| crystal | space group | case | functional | average volume per atom [Å³ per atom] | experiment |
|---|---|---|---|---|---|
| cubic AlInNiPd | F-43m, cubic | - | SOGGA11 | 15.7 | - |
| post-perovskite GeMgO3 | - | -2% biaxial strain in the (010) plane | PBEsol | 8.9 | unstrained GeMgO3 (C2/c): volume = 10.88 Å³/atom (293 K, diffraction) |
| trigonal ClSSb | P3m1, trigonal | - | rev-vdW-DF2 | 26.3 | - |
| white tin (Sn) | - | -1% uniaxial strain along [001] | r2SCAN | 27.5 | unstrained Sn (I41/amd): volume = 27.06 Å³/atom (298 K, diffraction) |